First-principles data

Experiment gives Au (Fm-3m) a C44 of 42 GPa (fcc), a Poisson's ratio of 0.44 (annealed), a longitudinal speed of sound of 3240 m/s (293 K, hard drawn), a transverse speed of sound of 1190 m/s (fcc) and a Debye temperature of 165 K (low-temperature value). Calculations on fcc Au with revTPSS yield an elastic constant C44 of 45.77 GPa, an isotropic Poisson ratio (VRH) of 0.420, a polycrystalline longitudinal elastic wave velocity v_l of 3.376 km s⁻¹, a polycrystalline shear wave velocity of 1.252 km s⁻¹ and a Debye temperature from elastic constants of 164.6 K. Calculations on ScYGaN3 (P3m1) with PET-OMAD-S (machine-learned potential) yield an elastic constant C44 of 71.58 GPa, an isotropic Poisson ratio (VRH) of 0.330, a polycrystalline longitudinal elastic wave velocity v_l of 6.933 km s⁻¹, a polycrystalline shear wave velocity of 3.495 km s⁻¹ and a Debye temperature from elastic constants of 515.8 K. With revPBE, we obtain for Ti (No. 225) an elastic constant C44 of 58.79 GPa. Calculations on Mn2O6PbZr (No. 146) with MACE-MPA-0 (machine-learned potential) yield an elastic constant C44 of 34.00 GPa, an isotropic Poisson ratio (VRH) of 0.333, a polycrystalline longitudinal elastic wave velocity v_l of 5.210 km s⁻¹, a polycrystalline shear wave velocity of 2.607 km s⁻¹ and a Debye temperature from elastic constants of 372.3 K. With PET-OMAD-S+D3(BJ) (machine-learned potential), we obtain for Cd2MgTe4Zn (No. 82) an elastic constant C44 of 19.89 GPa, an isotropic Poisson ratio (VRH) of 0.355, a polycrystalline longitudinal elastic wave velocity v_l of 3.424 km s⁻¹, a polycrystalline shear wave velocity of 1.621 km s⁻¹ and a Debye temperature from elastic constants of 172.6 K. With PET-OMat-S (machine-learned potential), we obtain for BiInNi2O6 (No. 146) an elastic constant C44 of 67.00 GPa, an isotropic Poisson ratio (VRH) of 0.301, a polycrystalline longitudinal elastic wave velocity v_l of 5.528 km s⁻¹, a polycrystalline shear wave velocity of 2.947 km s⁻¹ and a Debye temperature from elastic constants of 427.4 K. Calculations on CoFe3Ni2 (No. 123) with SevenNet-0 (machine-learned potential) yield an elastic constant C44 of 84.49 GPa, an isotropic Poisson ratio (VRH) of 0.338, a polycrystalline longitudinal elastic wave velocity v_l of 4.985 km s⁻¹, a polycrystalline shear wave velocity of 2.465 km s⁻¹ and a Debye temperature from elastic constants of 367.3 K. With PET-MAD-S 1.6 (machine-learned potential), we obtain for AlAs6In5 (No. 115) an elastic constant C44 of 36.25 GPa, an isotropic Poisson ratio (VRH) of 0.300, an empirical-model Hv of 4.013 GPa, a polycrystalline longitudinal elastic wave velocity v_l of 4.191 km s⁻¹, a polycrystalline shear wave velocity of 2.238 km s⁻¹ and a Debye temperature from elastic constants of 246.9 K. Calculations on As5GaIn4 (No. 160) with PET-MAD-S 1.6 (machine-learned potential) yield an elastic constant C44 of 23.48 GPa. With PET-OMat-S (machine-learned potential), we obtain for Pd3Pt5 (No. 139) an elastic constant C44 of 65.80 GPa. Calculations on NbP2 (No. 139) (fixed NbAs2 cell) with MACE-MPA-0 (machine-learned potential) yield an elastic constant C44 of 42.61 GPa, an isotropic Poisson ratio (VRH) of 0.148, a polycrystalline longitudinal elastic wave velocity v_l of 5.407 km s⁻¹, a polycrystalline shear wave velocity of 3.475 km s⁻¹ and a Debye temperature from elastic constants of 442.4 K. Calculations on Mo2S7SeW2 (No. 156) with SevenNet-l3i5+D3(BJ) (machine-learned potential) yield an elastic constant C44 of 9.47 GPa and an isotropic Poisson ratio (VRH) of 0.300. Calculations on C2GePb (No. 156) (fixed PbSiC2 cell) with PET-MAD-S 1.6 (machine-learned potential) yield an elastic constant C44 of 72.56 GPa, an isotropic Poisson ratio (VRH) of 0.279, a polycrystalline longitudinal elastic wave velocity v_l of 5.797 km s⁻¹, a polycrystalline shear wave velocity of 3.210 km s⁻¹ and a Debye temperature from elastic constants of 439.8 K. With PET-OMat-S (machine-learned potential), we obtain for beta-As2Mg3 (No. 164) an elastic constant C44 of 22.59 GPa, an isotropic Poisson ratio (VRH) of 0.319, a polycrystalline longitudinal elastic wave velocity v_l of 4.892 km s⁻¹, a polycrystalline shear wave velocity of 2.521 km s⁻¹ and a Debye temperature from elastic constants of 301.9 K. With MACE-MPA-0 (machine-learned potential), we obtain for N3VZr2 (No. 139) an elastic constant C44 of 88.36 GPa, an isotropic Poisson ratio (VRH) of 0.299, a polycrystalline longitudinal elastic wave velocity v_l of 7.576 km s⁻¹, a polycrystalline shear wave velocity of 4.057 km s⁻¹ and a Debye temperature from elastic constants of 599.8 K. Calculations on WO2 (P42/mnm) (on the lattice of SnO2) with PET-OMAD-S (machine-learned potential) yield an elastic constant C44 of 61.37 GPa, an isotropic Poisson ratio (VRH) of 0.360, a polycrystalline longitudinal elastic wave velocity v_l of 5.010 km s⁻¹, a polycrystalline shear wave velocity of 2.344 km s⁻¹ and a Debye temperature from elastic constants of 341.4 K. With MACE-MPA-0 (machine-learned potential), we obtain for Ga2InO6Y (No. 146) an elastic constant C44 of 59.26 GPa, an isotropic Poisson ratio (VRH) of 0.332, a polycrystalline longitudinal elastic wave velocity v_l of 6.302 km s⁻¹, a polycrystalline shear wave velocity of 3.159 km s⁻¹ and a Debye temperature from elastic constants of 461.1 K. With MACE-MPA-0 (machine-learned potential), we obtain for N2TaTi (No. 187) an elastic constant C44 of 142.7 GPa, an isotropic Poisson ratio (VRH) of 0.245, a polycrystalline longitudinal elastic wave velocity v_l of 6.980 km s⁻¹, a polycrystalline shear wave velocity of 4.056 km s⁻¹ and a Debye temperature from elastic constants of 622.6 K. With PET-MAD-S 1.6 (machine-learned potential), we obtain for CHf2Mo2N3 (No. 187) an elastic constant C44 of 195.5 GPa. In the lab, Pt (Fm-3m) shows a C44 of 76.5 GPa (single crystal, 300 K), a Poisson's ratio of 0.39 (298 K), a longitudinal speed of sound of 3.96 km/s (polycrystal, 293 K), a transverse speed of sound of 1730 m/s (293 K) and a Debye temperature of 240 K (compiled low-temperature limit). With PBEsol, we obtain for Pt (No. 225) an elastic constant C44 of 87.40 GPa, an isotropic Poisson ratio (VRH) of 0.385, a polycrystalline longitudinal elastic wave velocity v_l of 4.264 km s⁻¹, a polycrystalline shear wave velocity of 1.842 km s⁻¹ and a Debye temperature from elastic constants of 250.9 K. With rigid-ion Morse (force field), we obtain for Ba2SrSn3O9 (P-3m1) an elastic constant C44 of 89.81 GPa, an isotropic Poisson ratio (VRH) of 0.252, a polycrystalline longitudinal elastic wave velocity v_l of 6.336 km s⁻¹, a polycrystalline shear wave velocity of 3.651 km s⁻¹ and a Debye temperature from elastic constants of 502.6 K. Calculations on TaW2MoN4 (P-3m1) with MACE-MPA-0 (machine-learned potential) yield an elastic constant C44 of 180.1 GPa, an isotropic Poisson ratio (VRH) of 0.310, a polycrystalline longitudinal elastic wave velocity v_l of 6.864 km s⁻¹, a polycrystalline shear wave velocity of 3.604 km s⁻¹ and a Debye temperature from elastic constants of 552.6 K. With PET-OMAD-S (machine-learned potential), we obtain for Sr2Hg4CdTl (R-3m) an elastic constant C44 of 7.18 GPa. Experimentally, NiO (R-3m) has an ordered moment of 1.8 μB (NaCl type, rhombohedrally distorted, for Ni), a Poisson's ratio of 0.28 (single crystal, 298 K, Voigt-Reuss-Hill average of measured pseudocubic elastic constants), a longitudinal speed of sound of 6.58 km/s (trigonal, single crystal, 296 K, Hill average from single-crystal constants, ultrasonic pulse), a transverse speed of sound of 3.651 km/s (trigonal, single crystal, 296 K, Hill average from single-crystal constants, ultrasonic pulse) and a Debye temperature of 571.8 K (trigonal, single crystal, 300 K, from elastic constants, ultrasonic pulse). With PBEsol, we obtain for NiO (No. 166) an elastic constant C44 of 103.7 GPa, a maximum site-projected spin moment of 1.263 μB, an isotropic Poisson ratio (VRH) of 0.346, a polycrystalline longitudinal elastic wave velocity v_l of 6.790 km s⁻¹, a polycrystalline shear wave velocity of 3.296 km s⁻¹ and a Debye temperature from elastic constants of 535.2 K. In the lab, InN (P63mc) shows a Vickers hardness of 11.2 GPa and a Debye temperature of 660 K (calorimetric, fit over narrow temperature range, heat capacity Debye fit). In the lab, InN (P63mc) shows a C44 of 55 GPa (film, grazing-incidence inelastic x-ray scattering). With PBE+D3(BJ), we obtain for wurtzite InN an elastic constant C44 of 45.94 GPa, an isotropic Poisson ratio (VRH) of 0.321, an empirical-model Hv of 7.876 GPa, a polycrystalline longitudinal elastic wave velocity v_l of 5.394 km s⁻¹, a polycrystalline shear wave velocity of 2.772 km s⁻¹ and a Debye temperature from elastic constants of 368.7 K. Calculations on KScTi2O6 (P4/mmm) with MACE-MPA-0+D3(BJ) (machine-learned potential) yield an elastic constant C44 of 35.22 GPa, an isotropic Poisson ratio (VRH) of 0.335, a polycrystalline longitudinal elastic wave velocity v_l of 8.345 km s⁻¹, a polycrystalline shear wave velocity of 4.153 km s⁻¹ and a Debye temperature from elastic constants of 617.4 K. Calculations on MnFe2Ni9 (P4/mmm) with PET-OMat-S (machine-learned potential) yield an elastic constant C44 of 134.0 GPa. With PBEsol, we obtain for Al2AsGa2Sb3 (No. 160) an elastic constant C44 of 26.41 GPa. With PET-OMat-S+D3(BJ) (machine-learned potential), we obtain for Sb2Te3 (No. 166) an elastic constant C44 of 22.50 GPa. With PET-MAD-S 1.6 (machine-learned potential), we obtain for Al2NP (No. 115) (fixed Ga2NP cell) an elastic constant C44 of 90.14 GPa, an isotropic Poisson ratio (VRH) of 0.246, a polycrystalline longitudinal elastic wave velocity v_l of 8.764 km s⁻¹, a polycrystalline shear wave velocity of 5.088 km s⁻¹ and a Debye temperature from elastic constants of 676.5 K. Calculations on ScCo6InN2 (P4/mmm) with PET-OMat-S (machine-learned potential) yield an elastic constant C44 of 75.64 GPa. Calculations on Sc3InYN5 (R3m) with SevenNet-0 (machine-learned potential) yield an elastic constant C44 of 82.82 GPa, an isotropic Poisson ratio (VRH) of 0.286, a polycrystalline longitudinal elastic wave velocity v_l of 7.344 km s⁻¹, a polycrystalline shear wave velocity of 4.021 km s⁻¹ and a Debye temperature from elastic constants of 576.5 K.